DFT results

Compound  Space group  Case  Theory  Remark  Result  experiment
hexagonal boron nitride  #194  (0001) in-plane biaxial strain of +1%  LDA  -  energy relative to the unstrained cell 5.462 meV/atom; mean in-plane stress, positive in tension 10.96 GPa  -
TiHfCSi  R3m  -  PBEsol  -  density of states within about 0.2 eV of the Fermi level 0.390 states/eV per atom; mean Fermi velocity 4.836 10⁵ m/s; Drude plasma energy (mean over directions) 4.667 eV; Drude plasma energy (in the basal plane) 4.944 eV; Drude plasma energy (along c) 4.055 eV; resistivity times mean free path, ρλ (mean over directions) 13.06 10⁻¹⁶ Ω m²  -
rhombohedral Ga$_{3}$GdO$_{6}$  #146  -  PBE  -  electron effective mass 0.27 m_e  -
tetragonal NbTi$_{2}$HfN$_{4}$  #99  -  PET-MAD-S 1.6 (machine-learned potential)  -  volume 10 Å³/atom  -
rhombohedral ordered AlTe$_{0.5}$S$_{0.5}$  #166  -  PET-OMat-S (machine-learned potential)  -  elastic constant C44 27.17 GPa; Poisson's ratio (Hill average) 0.299; longitudinal speed of sound in a polycrystal 4.556 km/s; transverse speed of sound in a polycrystal 2.437 km/s; elastic Debye temperature 292.5 K  -
orthorhombic FeNi  #69  uniaxial strain ∥ [100]: -1%  PBEsol  -  volume 11 Å³/atom  unstrained FeNi (P4/mmm): volume = 11.49 Å³/atom (diffraction)
C15 Cu$_{2}$Mg  -  -  EAM (force field)  -  lowest optical phonon at the zone centre (negative if imaginary) 81.48 cm⁻¹  -
cubic silver tungstate  #227  -  SevenNet-l3i5 (machine-learned potential)  -  elastic constant C11 63.38 GPa; elastic constant C12 63.74 GPa; elastic constant C44 6.86 GPa  -
Hf2Zr3C5  R-3m  -0.5% biaxial strain in the (10-10) plane  PBE  -  lattice constant a 3.315 Å; lattice constant c 40.37 Å; density 8.988 g/cm³; mean distance to the nearest neighbour 2.331 Å; shortest distance from Hf to its first shell of neighbours 2.321 Å; longest distance from Hf to its first shell of neighbours 2.333 Å  -
tetragonal SnMgO$_{2}$  #99  -  LDA  doubtful  hole mass (harmonic mean over directions) 1.615 m_e  -
trigonal PbSi$_{7}$C$_{4}$Ge$_{4}$  #156  -  GFN1-xTB (tight binding)  -  volume 17 Å³/atom  -
tetragonal NbHfPb$_{2}$O$_{6}$  #123  under 5 GPa  PBEsol  -  density of states within about 0.2 eV of the Fermi level 0.350 states/eV per atom  -
B1 yttrium monoselenide  -  (001) plane strained biaxially by +2.4%, remaining dimensions unchanged  r2SCAN  -  mean distance to the nearest neighbour 2.880 Å; shortest distance from Y to its first shell of neighbours 2.880 Å; longest distance from Y to its first shell of neighbours 2.949 Å  -
tetragonal Sn$_{2}$HfBa$_{3}$O$_{9}$  #123  -  PBE0  -  calculated smallest direct gap 3.746 eV  -
tetragonal PbScY  #139  -  PBE  -  formation energy -0.5 eV/atom  -
tetragonal ordered AlP$_{0.5}$As$_{0.25}$Sb$_{0.25}$  #111  -  r2SCAN  without LO-TO splitting  highest zone-center phonon 409 cm-1  -
monoclinic MoHfGaAlO$_{8}$  #8  (010) in-plane biaxial strain of -1.2%  PBEsol  -  volume 12 Å³/atom  -
ordered Bi$_{2}$Se$_{0.5}$Te$_{2.5}$  -  isolated sheet  PBEsol  -  lattice constant a 4.302 Å; lattice constant b 7.453 Å; mean distance to the nearest neighbour 3.054 Å; height between the outermost atoms 7.506 Å; shortest distance from Te to its first shell of neighbours 3.029 Å; longest distance from Te to its first shell of neighbours 3.199 Å  -
tetragonal tungsten trioxide  #129  -  PBEsol  -  elastic constant C33 240.2 GPa; elastic constant C44 60.80 GPa; Poisson's ratio (Hill average) 0.273; longitudinal speed of sound in a polycrystal 6.812 km/s; transverse speed of sound in a polycrystal 3.806 km/s; elastic Debye temperature 524.1 K  WO3 (phase not stated): Debye temperature = 380 K (1 to 55 K, calorimetric, heat capacity)
monoclinic ordered Hf$_{0.5}$Zr$_{0.5}$Se$_{2}$  #11  -  PBEsol  -  bulk modulus 70 GPa  -
monoclinic SnPb$_{3}$O$_{4}$  #6  -  rev-vdW-DF2  doubtful  hole mass (harmonic mean over directions) 1.059 m_e  -
L21 SnFeRu$_{2}$  -  -  r2SCAN  -  density of states within about 0.2 eV of the Fermi level 0.462 states/eV per atom; mean Fermi velocity 4.561 10⁵ m/s; spin polarisation near the Fermi level 19.44 %; shear modulus (Hill average) 101.0 GPa; Young's modulus (Hill average) 262.5 GPa; elastic constant C11 318.8 GPa  -
HfPbNP  -  isolated sheet, under an in-plane biaxial strain of -3%  MACE-MPA-0 (machine-learned potential)  -  energy relative to the unstrained cell 16.37 meV/atom; mean in-plane stress, positive in tension -3.413 N/m  -
monoclinic ordered Sn$_{0.25}$Si$_{0.75}$O$_{2}$  #5  -  RPBE  doubtful: it includes the strain energy of another functional's geometry  formation energy -2.3 eV/atom  -